First-principles data

HSE06+D3 predicts that RbCa$_2$InCl$_6$ (P2$_1$/m, no. 11) has an energy of formation of -2.29 eV/atom.

r2SCAN meta-GGA predicts that LiPt2Ga (I4/mmm) has an energy of formation of -0.79 eV/atom.

r2SCAN meta-GGA predicts that 2H-molybdenum diselenide (P6$_3$/mmc, no. 194) has an energy of formation of -0.75 eV/atom. When it is measured, the formation enthalpy is -234.2 kJ/mol, or -0.8091 eV/atom (powder, 298.15 K, fluorine-combustion calorimetry).

r2SCAN meta-GGA gives YPt$_2$Sn (P6$_3$/mmc, no. 194) an energy of formation of -1.08 eV/atom.